DFT results

Cu3Co3MnNb (P-4m2) by SevenNet-l3i5 (machine-learned potential) -> Voigt–Reuss–Hill shear modulus 38.24 GPa, E_Hill 104.0 GPa, elastic tensor component C11 174.9 GPa, elastic tensor component C12 148.4 GPa, elastic tensor component C13 92.77 GPa, elastic tensor component C33 135.0 GPa
gallium arsenide (GaAs) by GFN1-xTB (tight binding) -> Voigt–Reuss–Hill shear modulus 29.31 GPa, E_Hill 74.85 GPa, elastic tensor component C11 83.56 GPa, elastic tensor component C12 42.15 GPa, elastic tensor component C44 36.99 GPa, Poisson's ratio from the Hill-averaged bulk and shear moduli 0.277 [measured: shear modulus 46.6 GPa, Young's modulus 117 GPa, C11 119.04 GPa (zincblende, single crystal, 298 K, adiabatic), C12 53.84 GPa (single crystal, 298 K), C44 59.4 GPa (zinc blende), Poisson's ratio 0.24]